DFT results

Task: estimate the GGA-PBEsol result for Mo2Ti3 (space group I4/mmm, No. 139).
Answer: ΔHf -0.1 eV/atom

Q: What does r²SCAN give for Ga2ZnMgSr (space group I-4m2, No. 119) (+1.5% isotropic strain within the (110) plane)?
A: The density of states within about 0.2 eV of the Fermi energy is 0.414 states/eV per atom, the strain energy is 3.073 meV/atom and the direction-averaged in-plane stress σip (positive for tension) is 1.484 GPa.

Q: What does HSE give for Al2Co3W (space group P4/mmm, No. 123) (biaxially strained by +1.5% in the (001) plane, cell otherwise fixed)?
A: The calculated bandgap is 0.0 eV.

Q: What does GGA-PBEsol give for GeSi7 (space group I-42m, No. 121)?
A: The calculated bandgap is 0.4 eV.

Q: What does r2SCAN+rVV10 give for MgBiSbF12 (space group P1) (remark: doubtful)?
A: The direction-averaged hole mass mh (harmonic mean) is 5.316 m₀.

Q: What does GGA-PBEsol give for Al3Rh4W (space group P4/mmm, No. 123)?
A: The second-order elastic constant C33 is 344.2 GPa, the second-order elastic constant C44 is 151.7 GPa, the Poisson's ratio (Hill) is 0.270, the longitudinal acoustic velocity (polycrystalline average) is 6.266 km/s, the polycrystalline transverse sound velocity is 3.519 km/s and the Debye characteristic temperature from elastic data is 490.5 K.

Task: estimate the GGA-PBEsol result for Lu3GaC2F4 (space group Cm).
Answer: CBM effective mass 0.99 m₀

Q: What does GGA-PBEsol give for Hg3CaF8 (space group Pm-3m, No. 221) (remark: doubtful)?
A: The direction-averaged hole mass mh (harmonic mean) is 2.476 m₀.

Task: estimate the PET-OMAD-S (machine-learned potential) result for gamma-germanium(IV) nitride (uniaxially strained by +1% along [001]) (remark: without LO-TO splitting).
Answer: highest phonon wavenumber at q = 0 (without LO–TO splitting) 814 cm⁻¹
In experiments on unstrained Ge3N4 (Fd-3m), the highest zone-centre phonon is 854 cm⁻¹ (polycrystal, Raman).

Q: What does r²SCAN give for Ga2AlPO7 (space group Cm, No. 8)?
A: The atomic volume is 11 Å^3/atom.

Q: What does r²SCAN give for VZr2C (space group P-6m2, No. 187)?
A: The atomic volume is 16 Å^3/atom.

Q: What does GGA-PBEsol give for Tl2MgCaCl6 (space group R-3, No. 148) (remark: doubtful)?
A: The CBM effective mass is 0.62 m₀.

Q: What does LAK give for RuCo2Ag (space group P3m1) (at 6 GPa)?
A: The density of states within about 0.2 eV of the Fermi energy is 0.785 states/eV per atom, the mean carrier speed at the Fermi energy is 3.471 10⁵ m/s, the degree of spin polarisation around EF is -45.29 % and the maximum local spin moment is 2.023 μ_B.

Task: estimate the LDA result for W3Ti2 (space group R-3m, No. 166) (+2% isotropic strain within the (0001) plane).
Answer: density of states within about 0.2 eV of the Fermi energy 1.157 states/eV per atom, strain energy 11.51 meV/atom and direction-averaged in-plane stress σip (positive for tension) 6.233 GPa

Q: What does HISS give for TiZrSi2 (space group Pmc2_1, No. 26)?
A: The calculated bandgap is 0.0 eV.

Task: estimate the sX-LDA result for Ba2SrTl3S3Cl3 (space group Cm).
Answer: atomic volume 31 Å^3/atom

Q: What does DD-RSH-CAM give for GaAlBaSe4 (space group Ama2, No. 40)?
A: The calculated bandgap is 4.0 eV.

Task: estimate the PBEsol+SOC result for Al3CoNb3Si2 (space group P-62m, No. 189).
Answer: density of states within about 0.2 eV of the Fermi energy 0.463 states/eV per atom

Task: estimate the PET-OMAD-S (machine-learned potential) result for BiAu3Te4 (space group C2/m, No. 12).
Answer: atomic volume 26 Å^3/atom

Task: estimate the optPBE-vdW result for AgAuY2 (space group Fm-3m, No. 225).
Answer: density of states within about 0.2 eV of the Fermi energy 0.628 states/eV per atom and mean carrier speed at the Fermi energy 4.290 10⁵ m/s

Q: What does AM05 give for RhV2C (space group P6_3/mmc, No. 194) (remark: doubtful: it includes the strain energy of another functional's geometry)?
A: The ΔHf is -0.5 eV/atom.

Task: estimate the rigid-ion Morse (force field) result for SrZnO2 (strontium zincate) (space group Pnma, No. 62).
Answer: minimum optical phonon frequency ω_min at the Γ point (imaginary modes negative) 32.52 cm⁻¹

Q: What does r²SCAN give for Ru2YP2 (space group I4/mmm, No. 139) (+3.38% [100]/[001] shear strain)?
A: The average nearest-neighbour interatomic distance is 2.475 Å, the shortest P–X distance (X in the first shell) is 2.330 Å and the longest P–X distance (X = first-shell neighbor) is 2.416 Å.

Task: estimate the HSE result for GePb2Si2C4Sn (space group P1, No. 1) (uniaxially strained by +1% along [001]).
Answer: minimum optical phonon frequency ω_min at the Γ point (imaginary modes negative) 91.47 cm⁻¹